Simulation summary

- YIn2N3 (space group Immm): vdW-DF-C09 theoretical bandgap energy 0.3 eV
- PbSnO2 (space group P4mm): HSE06@PBE theoretical bandgap energy 1.2 eV
- Zr6CN5 (space group C2/m): GGA-PBEsol theoretical bandgap energy 0.0 eV
- PbSi3C3Sn (space group R3m), sheet, 2 ML: rev-vdW-DF2 theoretical bandgap energy 0.0 eV
- Fe3Co (space group Cmmm): GGA-PBEsol theoretical bandgap energy 0.0 eV
- YScInN3 (space group Imm2), (010) surface plane, 4.7 Å thick: GGA-PBEsol theoretical bandgap energy 1.5 eV
- HfZr2TaS8 (space group P2), sheet, 2 ML: optB88-vdW theoretical bandgap energy 0.0 eV
- zircon-type HfSiO4, (110) surface plane, 9.4 Å thick: GGA-PBE theoretical bandgap energy 4.4 eV; vs measured: bulk HfSiO4 (amorphous): band gap 6.0 eV
- Ta2NbN3 (space group R32): r²SCAN+D3(BJ)-ATM+SOC theoretical bandgap energy 0.0 eV
- MnFe2CoNi2 (space group P2/m), (001) surface plane, 6.1 Å thick: DFT-LDA theoretical bandgap energy 0.0 eV
- ScAlN2 (space group P4/mmm), (110) surface plane, 8.7 Å thick: HSEsol theoretical bandgap energy 2.5 eV
- zinc-blende ZnS (space group F-43m): PBE0@PBE theoretical bandgap energy 4.1 eV; vs measured: band gap 3.54 eV (sphalerite, 298 K)
- beta-Co: LDA (VWN) theoretical bandgap energy 0.0 eV; vs measured: band gap 0 eV (A1, metallic, no gap)
- CrB-type CaSi (space group Cmcm): PW91 theoretical bandgap energy 0.0 eV
- WMoSO3, sheet: TPSS theoretical bandgap energy 1.2 eV
- rhombohedral GeTe: PBE0@PBE theoretical bandgap energy 1.4 eV; vs measured: optical gap 0.5 eV
- rock-salt CaSe (space group Fm-3m), (110) surface plane, 10.4 Å thick: DFT-LDA theoretical bandgap energy 1.5 eV; vs measured: bulk CaSe (NaCl structure, Fm-3m): band gap 3.85 eV (2 K, indirect, X-Gamma)
- Hf3S4Se2 (space group C2/m), sheet, 2 ML: PBE+D3(BJ) theoretical bandgap energy 0.7 eV
- rock-salt BaO (space group Fm-3m), (001) surface plane, 11.2 Å thick: GGA-PBE theoretical bandgap energy 2.0 eV; vs measured: bulk BaO (Fm-3m): band gap 3.95 eV
- K2RbBi (space group Fm-3m): DFT-LDA theoretical bandgap energy 0.5 eV
- 2H-WTe2, sheet, 2 ML: rev-vdW-DF2 theoretical bandgap energy 1.1 eV; vs measured: WTe2 (1T', 6-layer polytype): band gap 0.06 eV (quantum spin Hall monolayer on bilayer graphene/6H-SiC, scanning tunneling spectroscopy)
- YInAl6O12 (space group P1): HSE06@PBE theoretical bandgap energy 5.2 eV
- MgCu (space group P4mm), (110) surface plane, 8.8 Å thick: r²SCAN theoretical bandgap energy 0.0 eV
- GeTiO4 (space group Cmmm), (100) surface, 9.6 Å film: GGA-PBEsol theoretical bandgap energy 1.1 eV